First-principles data

monoclinic indium orthovanadate [#12]
functional: HSE06
calculated band gap: 4.68 eV

Sr2LaAgF8 [#139], (110)-oriented surface
functional: r²SCAN
surface energy: 0.58 J/m²

RaW3O10 [P21/c]
functional: r2SCANh
energy of formation: -2.50 eV per atom

RbH2I3O9 [#1]
functional: HSE06+D3
volume: 14.5 Å³ per atom
measured: volume 15.07 Å³/atom (293 K, diffraction)

magnesium germanium diarsenide [#122], bands: r2scan, direction: fastest, kelvin: 600, field: 100, length: 50
functional: Monte Carlo on r2SCAN's valleys
maximum drift velocity of electrons at 600 K: 0.394 10⁷ cm/s
field at which electrons reach 90% of their maximum velocity at 600 K: 6.5 kV/cm
fall of the electrons' velocity between the field of its maximum and twice that field at 600 K: 18 %
drift velocity of electrons at 100 kV/cm and 600 K: 0.27 10⁷ cm/s
mean energy of electrons at 100 kV/cm and 600 K: 0.351 eV
mean velocity of electrons over their first 50 nm at 100 kV/cm and 600 K: 0.39 10⁷ cm/s

Cu2CdSiTe3S [#8]
functional: r²SCAN
shear modulus: 25 GPa
Young's modulus: 66 GPa

L12 TiIr3 [Pm-3m], (221) surface
functional: r²SCAN
work function: 4.72 eV

scheelite-type CaZnF4
functional: HSE06, on the structure from r2SCAN+rVV10, of the electrons alone, at long wavelengths
refractive index in HSE06: 1.481
birefringence in HSE06: 0.007
measured: refractive index 1.455 (at 589 nm, along c)

Gd3AlS6 [#36]
functional: r²SCAN
largest longitudinal piezoelectric strain coefficient: 1.2 pC/N
largest longitudinal piezoelectric stress coefficient: 0.08 C/m²
largest transverse coefficient e31,f of a clamped film: 0.20 C/m²
hydrostatic piezoelectric coefficient: 1.4 pC/N
least principal strain coefficient in a field along the polar axis: -0.95 pC/N
largest piezoelectric shear coefficient: 2.8 pC/N

Zr4N3 [R-3m]
functional: anisotropic Eliashberg theory in r2SCAN
superconducting temperature by anisotropic Eliashberg theory in r2SCAN, with any correction for spin-orbit coupling: 6.6 K

Sr2PtGa [#160]
functional: the Boltzmann equation for a metal (on r2SCAN's electron-phonon coupling, with PBEsol's spin-orbit correction)
mean free path of electrons at 300 K in r2SCAN, with any correction for spin-orbit coupling: 6.6 nm
phonon-limited resistivity at 300 K in r2SCAN, with any correction for spin-orbit coupling: 27.42 μΩ cm
resistivity at 300 K of a square wire 8 nm wide in r2SCAN, with any correction for spin-orbit coupling: 39.0 μΩ cm
Drude lifetime of the electrons at 300 K in r2SCAN, with any correction for spin-orbit coupling: 10.4 fs
ratio of the highest to the lowest resistivity by direction: 1.67
phonon-limited resistivity at 300 K along the best direction: 23.74 μΩ cm

CdInPS [R3m]
functional: HSE06
net moment: 0.00 μB per atom

Sc7Pt2Te2 [#44]
functional: r2SCAN+rVV10
calculated band gap: 0.00 eV

Er3AsS2 [P-3m1]
functional: r²SCAN
bulk modulus: 100 GPa

YSc2Zn9 [R-3m]
functional: r²SCAN
phonon-limited resistivity at 300 K along the best direction in r2SCAN, with any correction for spin-orbit coupling: 22.18 μΩ cm

Li3Au13 [#229], (111)-oriented surface
functional: r²SCAN
surface energy: 0.88 J/m²

VFe3Si2 [#164]
functional: r²SCAN
largest atomic moment: 1.40 μB
magnetisation: 0.00 T
size of the spin polarisation at Fermi level: 0.00 %
lead of parallel spins over the best other order: -28 meV per magnetic atom

ZnSn(BO3)2 [#148]
functional: r2SCANh
calculated least direct gap: 5.43 eV
calculated band gap with spin-orbit coupling: 4.98 eV
density: 5.24 g/cm³
energy above competing phases: 13 meV/atom

Ho2Be2SiO7 [P-421m]
functional: r²SCAN
lattice thermal conductivity along a at 300 K by the Boltzmann equation in r2SCAN: 6.81 W/(m K)
lattice thermal conductivity along b at 300 K by the Boltzmann equation in r2SCAN: 6.81 W/(m K)
lattice thermal conductivity along c at 300 K by the Boltzmann equation in r2SCAN: 8.83 W/(m K)
free path beyond which half of the heat is carried at 300 K by the Boltzmann equation in r2SCAN: 100.8 nm
mean lattice thermal conductivity with one isotope of each element at 300 K by the Boltzmann equation in r2SCAN: 7.50 W/(m K)
share of the heat-carrying phonons' scattering that is by four-phonon collisions at 300 K by the Boltzmann equation in r2SCAN: 7.5 %

MnRuGe [C2/m]
functional: r²SCAN
bulk modulus: 169 GPa

LaCuO3 [R-3c]
functional: r2SCAN+rVV10
bulk modulus: 182 GPa

Cu3VTe2S2 [#35]
functional: HSE06
calculated band gap: 1.24 eV

Th2C2As [C2/c]
functional: Ziman's formula (on r2SCAN's electron-phonon coupling, with PBEsol's spin-orbit correction)
rise of the phonon-limited resistivity with temperature at 300 K in r2SCAN, with any correction for spin-orbit coupling: 0.367 % per K

kesterite-type copper magnesium tin sulfide, temperature: 300
functional: r2SCAN+rVV10
lattice thermal conductivity along c at 300 K by the Boltzmann equation in r2SCAN: 6.37 W/(m K)

NbMoB [Cmcm], (001) surface
functional: r²SCAN
surface energy: 3.47 J/m²

NiRhB [#12]
functional: r²SCAN
density: 9.59 g/cm³
energy above competing phases: 42 meV/atom
cohesive energy: 5.70 eV/atom
states at Fermi level: 0.58 per eV per atom

Li2SrBr4 [#12], (100)-oriented surface
functional: r2SCAN+rVV10
ionization potential: 7.36 eV

La3V2N6 [#139]
functional: r²SCAN
energy of formation: -1.53 eV per atom

Zr3GeO8 [#121], temperature: 300, grain: 1
functional: r²SCAN
lattice thermal conductivity in its best direction at 300 K by the Boltzmann equation in r2SCAN: 4.93 W/(m K)
mean lattice thermal conductivity with one isotope of each element at 300 K by the Boltzmann equation in r2SCAN: 4.64 W/(m K)
share of the heat-carrying phonons' scattering that is by four-phonon collisions at 300 K by the Boltzmann equation in r2SCAN: 7.6 %
free path beyond which half of the heat is carried at 300 K by the Boltzmann equation in r2SCAN: 10.2 nm
lattice thermal conductivity along a at 300 K by the Boltzmann equation in r2SCAN: 4.93 W/(m K)
lattice thermal conductivity along b at 300 K by the Boltzmann equation in r2SCAN: 4.93 W/(m K)

HgSnS3 [#11]
functional: r2SCAN+rVV10
density: 5.85 g/cm³
energy above competing phases: 41 meV/atom
cohesive energy: 3.06 eV/atom

Sr4GaSi3 [#38], spin-orbit: if heavy
functional: r²SCAN
logarithmic mean energy of the phonons that couple in r2SCAN, with any correction for spin-orbit coupling: 17.9 meV
product of λ and the phonons' mean square energy in r2SCAN, with any correction for spin-orbit coupling: 79 meV²

scandium monoselenide [#194]
functional: r2SCAN+rVV10
density: 5.03 g/cm³
energy above competing phases: 28 meV/atom
cohesive energy: 5.28 eV/atom
states at Fermi level: 0.59 per eV per atom